{"formula": "L12 Pt3Al", "xc": "PET-OMAD-S (machine-learned potential)", "remark": "without LO-TO splitting", "highest Γ-point phonon frequency [cm⁻¹]": 214}
{"formula": "W2GaC", "sg": "P63/mmc", "xc": "DFT (r2SCAN)", "remark": "without LO-TO splitting", "highest Γ-point phonon frequency [cm⁻¹]": 620}
{"formula": "Pb4CdS3Se2", "sg": "I4mm", "xc": "PET-OMat-S (machine-learned potential)", "remark": "without LO-TO splitting", "highest Γ-point phonon frequency [cm⁻¹]": 200}
{"formula": "Hf3NbN4", "sg": "No. 25", "xc": "SevenNet-0 (machine-learned potential)", "remark": "without LO-TO splitting", "highest Γ-point phonon frequency [cm⁻¹]": 575}
{"formula": "ZnTe", "sg": "No. 181", "case": "shear strain of +2.25% between the [0001] and [1-100] directions", "xc": "DFT-PBEsol", "remark": "without LO-TO splitting", "highest Γ-point phonon frequency [cm⁻¹]": 202, "measured": "unstrained ZnTe (zinc blende, F-43m): highest zone-centre phonon = 177 cm⁻¹ (single crystal, 300 K, off-resonance Raman)"}
{"formula": "CaBi2O6", "sg": "P-31m", "case": "+1% biaxial strain in the (0001) plane", "xc": "DFT-PBEsol", "remark": "without LO-TO splitting", "highest Γ-point phonon frequency [cm⁻¹]": 554}
{"formula": "MoRu3", "sg": "No. 194", "xc": "SevenNet-l3i5 (machine-learned potential)", "remark": "without LO-TO splitting", "highest Γ-point phonon frequency [cm⁻¹]": 218}
{"formula": "PbO2", "sg": "No. 87", "case": "uniaxial strain ∥ [110]: -4.5%", "xc": "DFT-PBEsol", "remark": "without LO-TO splitting", "highest Γ-point phonon frequency [cm⁻¹]": 604, "measured": "unstrained PbO2 (P42/mnm): highest zone-centre phonon = 653 cm⁻¹ (Raman)"}
{"formula": "PN2F5", "sg": "No. 1", "case": "external pressure of 1.5 GPa", "xc": "vdW-DF2", "remark": "without LO-TO splitting", "highest Γ-point phonon frequency [cm⁻¹]": 2208}
{"formula": "HgTe", "sg": "P42/mnm", "case": "+1% biaxial strain in the (001) plane", "xc": "DFT-PBEsol", "remark": "without LO-TO splitting", "highest Γ-point phonon frequency [cm⁻¹]": 136, "measured": "HgTe (zinc blende, F-43m): highest zone-centre phonon = 116 cm⁻¹ (film, 1.5 K, resonant Raman scattering)"}
{"formula": "Rb5HBr3F", "sg": "No. 8", "xc": "DFT (r2SCAN)", "remark": "without LO-TO splitting", "highest Γ-point phonon frequency [cm⁻¹]": 541}
{"formula": "Ag2CdZrSe2Te2", "sg": "No. 42", "xc": "DFT (r2SCAN)", "remark": "without LO-TO splitting", "highest Γ-point phonon frequency [cm⁻¹]": 255}
{"formula": "CoIn", "sg": "No. 221", "case": "using the RhIn cell parameters", "xc": "DFT (LDA)", "remark": "without LO-TO splitting", "highest Γ-point phonon frequency [cm⁻¹]": 159}
{"formula": "V2S5", "sg": "No. 15", "case": "using the Ta2S5 cell parameters", "xc": "DFT (r2SCAN)", "remark": "without LO-TO splitting", "highest Γ-point phonon frequency [cm⁻¹]": 452}
{"formula": "Pb4CGe3", "sg": "No. 156", "xc": "hybrid DFT (HSE06)", "remark": "without LO-TO splitting", "highest Γ-point phonon frequency [cm⁻¹]": 468}
{"formula": "α-Sn", "sg": "Fd-3m", "case": "+1% biaxial strain in the (110) plane, other dimensions held", "xc": "DFT (r2SCAN)", "remark": "without LO-TO splitting", "highest Γ-point phonon frequency [cm⁻¹]": 184, "measured": "Sn (alpha (diamond cubic), Fd-3m): highest zone-centre phonon = 196.7 cm⁻¹ (film, 300 K, Raman mapping)"}
{"formula": "TiNb3C4", "sg": "No. 221", "xc": "hybrid DFT (HSE06)", "remark": "without LO-TO splitting", "highest Γ-point phonon frequency [cm⁻¹]": 622}
{"formula": "Ag4NiAu", "sg": "No. 123", "case": "using the Rh4NiAu cell parameters", "xc": "MACE-MPA-0 (machine-learned potential)", "remark": "without LO-TO splitting", "highest Γ-point phonon frequency [cm⁻¹]": 263}
{"formula": "CdMgSSe", "sg": "P3m1", "xc": "DFT (r2SCAN)", "remark": "without LO-TO splitting", "highest Γ-point phonon frequency [cm⁻¹]": 379}
{"formula": "SnGe6Si", "sg": "No. 156", "xc": "PET-OMat-S (machine-learned potential)", "remark": "without LO-TO splitting", "highest Γ-point phonon frequency [cm⁻¹]": 348}
{"formula": "Au3Al", "sg": "No. 123", "xc": "PET-MAD-S 1.6 (machine-learned potential)", "remark": "without LO-TO splitting", "highest Γ-point phonon frequency [cm⁻¹]": 153}
{"formula": "Al7As3Sb4", "sg": "R3m", "xc": "DFT-PBEsol", "remark": "without LO-TO splitting", "highest Γ-point phonon frequency [cm⁻¹]": 363}
{"formula": "CaNb2O5", "sg": "Pmmn", "xc": "PET-OMat-S (machine-learned potential)", "remark": "without LO-TO splitting", "highest Γ-point phonon frequency [cm⁻¹]": 803}
{"formula": "PbCd3S4", "sg": "No. 8", "case": "using the PbCd3Se4 cell parameters", "xc": "PET-OMAD-S (machine-learned potential)", "remark": "without LO-TO splitting", "highest Γ-point phonon frequency [cm⁻¹]": 263}